[LDA] 2H-germanium: mean atomic volume = 22 Å³/atom [experiment: Ge (Fd-3m): volume = 22.64 Å³/atom (298 K, diffraction)]